Calculated properties

[DFT-r2SCAN] YAuSiH (#164): average volume per atom = 15.6 A^3/atom
[DFT-r2SCAN] Pt4Al5Si3 (#215): total magnetic moment per atom = 0.00 Bohr magnetons per atom
[DFT-r2SCAN] BaAg2GeS4 (I-42m): conduction-band effective mass = 0.24 m_0
[DFT-r2SCAN] w-boron nitride (remark: without LO-TO splitting): ω_max(Γ) = 1146 cm⁻¹; vs experimental value: BN (hexagonal, AA' stacking, P63/mmc): highest zone-centre phonon 1366 cm⁻¹ (Raman spectroscopy)
[r2SCAN+rVV10, from the optical spectrum] InTa2S4 (#166), wavelength: 633, thickness: 10: Drude plasma energy ħω_p = 3.42 eV
[DFT-r2SCAN] lithium fluoride (LiF) (#36): ρ = 2.15 g cm⁻³, decomposition energy ΔE_d (compound minus competing phases) = 41 meV atom⁻¹, cohesive energy (E_coh) = 4.36 eV per atom; vs experimental value: LiF (Fm-3m): cohesive energy 852 kJ/mol (atomization energy of the solid, per formula unit); LiF (NaCl structure, Fm-3m): density 2.638 g/cm³
[r2SCAN+rVV10] Cs2SeF6 (#225): formation energy = -2.44 eV per atom
[DFT-r2SCAN] Na3Ti2Si2O8(PO4) (#9): high-frequency dielectric constant ε_∞ = 3.32, lowest zone-centre optical mode frequency = 58 cm⁻¹, highest optical phonon frequency for q → 0 including the nonanalytic term = 1173 cm⁻¹, average frequency of the IR-active modes = 199 cm⁻¹
[DFT-r2SCAN] Ca3Zr2TiO9 (#62): formation energy = -3.53 eV per atom
[r2SCAN+rVV10] CsThTe4 (#63): total magnetic moment per atom = 0.03 Bohr magnetons per atom
[DFT-r2SCAN] Ba2PdTiO6 (#225): conduction-band effective mass = 0.38 m_0
[r2SCAN+rVV10] NaBa2CuO4 (I4/mmm): total magnetic moment per atom = 0.00 Bohr magnetons per atom
[DFT-HSE06] InSBr (Pmmn): calculated band gap = 2.72 eV
[HSE06 with spin-orbit coupling] WO2I2 (I4/mmm): HSE06 band gap including spin–orbit coupling = 0.00 eV, E_inv (HSE06, negative for inverted bands) = -0.45 eV, topological energy gap from the HSE06 hybrid functional = 0.00 eV
[rev-vdW-DF2] TiOI (#59): average volume per atom = 20.7 A^3/atom
[DFT-r2SCAN] ReGa2Ge (#136): formation energy = -0.08 eV per atom
[r2SCAN+rVV10] PbBi2O4 (#36): formation energy = -1.32 eV per atom
[DFT-r2SCAN] BaMgMo2O8 (#164): formation energy = -2.61 eV per atom
[GW (G0W0 from r2SCAN)] lithium orthothiostannate (Li4SnS4) (#62): calculated band gap = 4.28 eV; vs experimental value: band gap 3.54 eV (orthorhombic)
[r2SCAN+rVV10] Zn2InAsSe2 (P3m1): ρ = 5.41 g cm⁻³, decomposition energy ΔE_d (compound minus competing phases) = 44 meV atom⁻¹, cohesive energy (E_coh) = 3.04 eV per atom
[rev-vdW-DF2] InSCl (#160): average volume per atom = 24.9 A^3/atom
[r2SCAN+rVV10] Zr3N2Te2I2 (#12): total magnetic moment per atom = 0.00 Bohr magnetons per atom
[DFT (LDA)] LuTaCN (#129): total magnetic moment per atom = 0.00 Bohr magnetons per atom
[DFT-HSE06] Sr2SiP4 (#122): calculated min. direct gap = 1.54 eV